We ran PBEsol on HfZrCS [P-6m2, hexagonal] and found that its density of states within about 0.2 eV of the Fermi energy is 0.190 states/eV per atom, its arithmetic mean of the Voigt and Reuss shear moduli is 130.4 GPa, its Young's modulus (Voigt–Reuss–Hill average) is 316.9 GPa, its elastic tensor component C11 is 331.5 GPa, its elastic tensor component C12 is 96.20 GPa and its elastic tensor component C13 is 117.8 GPa.

We ran N12-SX on RbScZnBr6 [P312] and found that its calculated energy gap is 4.21 eV.

When SnZnSe₂ [Cm, monoclinic] is calculated with PBEsol (remark: without LO-TO splitting), the ω_max(Γ) is 224 cm⁻¹.

When Li₂Be₂PAs [P4mm, tetragonal] is calculated with PET-OMAD-S (machine-learned potential), the cell volume per atom is 13.4 Å³/atom.

When Cs₃Au₃P₂ [R-3m, rhombohedral] (+2.25% [11-20] uniaxial strain, lateral dimensions fixed) is calculated with MACE-MPA-0 (machine-learned potential) (remark: without LO-TO splitting), the ω_max(Γ) is 305 cm⁻¹.

When Zr₃SeS₂ [R32, rhombohedral] is calculated with r2SCAN+D3(BJ)-ATM, the formation energy per atom is -1.83 eV per atom.

We ran HSE06 on ZnAgAsO4 [Cmcm] and found that its formation energy per atom is -1.11 eV per atom.

When ScAlCO (R-3m) is measured, the volume is 11.55 Å³/atom (293 K, diffraction). We ran SevenNet-l3i5+D3(BJ) (machine-learned potential) on ScAlCO [R-3m] and found that its cell volume per atom is 11.5 Å³/atom.

When Sc₃Au₂Sn₃ [P-62m, hexagonal] is calculated with HSE06, the calculated energy gap is 0.00 eV.

When Pt2Cu [I4/mmm] is calculated with EAM (force field), the cell volume per atom is 13.6 Å³/atom.

We ran HSE06 on Zr₆NiInGa [P-6, hexagonal] and found that its cell volume per atom is 20.7 Å³/atom.

We ran PBEsol on Ba₃MoO₆ [C2/m, monoclinic] (-0.75% biaxial strain parallel to (001)) and found that its strain-induced change in total energy is 0.614 meV per atom and its avg. in-plane stress (+ = tension) is -0.801 GPa.